Compound & Space group & System & Theory & Volume [Å³ per atom] & lab value \\
\hline
BaCuPbO4 & I4mm & - & SevenNet-l3i5 (machine-learned potential) & 14.8 & - \\
ScIn7N8 & C2/m & -1% uniaxial strain along [001] & PET-OMat-S (machine-learned potential) & 12.8 & - \\
Sr2FeVO6 & P4/mmm & at 4 GPa & DFT-PBEsol & 10.8 & - \\
NaLiBi2O6 & Cmmm & - & DFT-PBE & 13.7 & - \\
NbO2 & I4_1/amd & - & PBE+D3(BJ)-ATM & 11.8 & NbO2 (I41/a): volume = 11.71 Å³/atom (diffraction) \\
MgCdZn2S4 & Pm & - & DFT-PBE & 22.2 & - \\
WV3Se4Te4 & P3m1 & - & rVV10 & 23.8 & - \\
VTaC2 & R-3m & - & DFT-PBEsol & 9.9 & - \\